Computed values

We ran DFT-PBE on SnSi5 [Cmc21] (remark: doubtful: the gap is so narrow that the bands may be inverted) and found that its m$_e$* is 0.24 m0. When GdCoGa$_4$ [Cmcm, no. 63] is calculated with PBE+U, the formation energy from the elements is -0.48 eV atom⁻¹. We ran SevenNet-0 (machine-learned potential) on Li$_2$VNbO$_6$ [R3, no. 146] (remark: without LO-TO splitting) and found that its highest phonon wavenumber at q = 0 (without LO–TO splitting) is 809 cm-1. We ran DFT-PBEsol on delta′-NbN [P6$_3$/mmc, no. 194] (remark: without LO-TO splitting) and found that its highest phonon wavenumber at q = 0 (without LO–TO splitting) is 662 cm-1. We ran DFT-PBE on Pb2SSe [P3m1] and found that its lowest zone-center optical phonon frequency (negative if imaginary) is 40.85 cm-1. When ZrTa$_2$C$_3$ [P$\bar{3}$m1, no. 164] (+2.4% uniaxial strain along [0001]) is calculated with DFT-r2SCAN, the cell volume per atom is 11.8 Å³ per atom. We ran BLYP on Fe$_2$CoPt [R3m, no. 160] (remark: doubtful: it includes the strain energy of another functional's geometry) and found that its formation energy from the elements is 0.01 eV atom⁻¹. When tetragonal perovskite PbTiO$_3$ (-2.4% biaxial strain in the (110) plane) is calculated with vdW-DF-cx (remark: doubtful: it includes the strain energy of another functional's geometry), the energy difference ΔE with respect to the unstrained lattice is -5.431 meV atom⁻¹. When Ti7Nb2 [P-6m2] (+1.6% uniaxial strain along [0001]) is calculated with DFT (LDA), the density of electronic states g(E) within roughly 0.2 eV on either side of the Fermi level is 1.318 states/eV per atom. When HgCdSe$_2$ [P3m1, no. 156] is calculated with DFT-PBE, the formation energy from the elements is -0.48 eV atom⁻¹. When Sr$_2$ScNbO$_6$ [I4/m, no. 87] is calculated with SevenNet-l3i5 (machine-learned potential), the cell volume per atom is 13.5 Å³ per atom. We ran PET-OMat-S (machine-learned potential) on WIr [P4/nmm, no. 129] and found that its cell volume per atom is 15.4 Å³ per atom. Experimentally, WIr (Pmma) has a volume of 14.78 Å³/atom (diffraction). We ran DFT-r2SCAN on Mg$_3$ZnS$_4$ [C2/m, no. 12] (-2.4% biaxial strain in the (010) plane) and found that its computed band gap E$_g$ is 2.25 eV. We ran DFT-PBEsol on tetragonal LaOF [P4/nmm, no. 129] and found that its lattice parameter a is 4.037 angstrom, its lattice constant c is 5.773 angstrom, its mass density is 6.138 g/cm3, its mean nearest-neighbour distance is 2.449 angstrom and its minimum pair distance r$_{min}$ around La sites is 2.373 angstrom. When it is measured, a = 4.091, c = 5.837 Å (tetragonal, powder, phase in 20% SrO/LaF3 catalyst, XRD). When LaOF (CaF2 type, Fm-3m) is measured, the density is 6 g/cm³ (X-ray density from lattice constants, X-ray diffraction). We ran PET-OMat-S (machine-learned potential) on PbMgSSe [Pmm2, no. 25] (remark: without LO-TO splitting) and found that its highest phonon wavenumber at q = 0 (without LO–TO splitting) is 315 cm-1. We ran HSE06@PBE on a free-standing 2D crystal of Cd$_3$ZnCl$_8$ and found that its VBM depth below vacuum is 8.71 eV.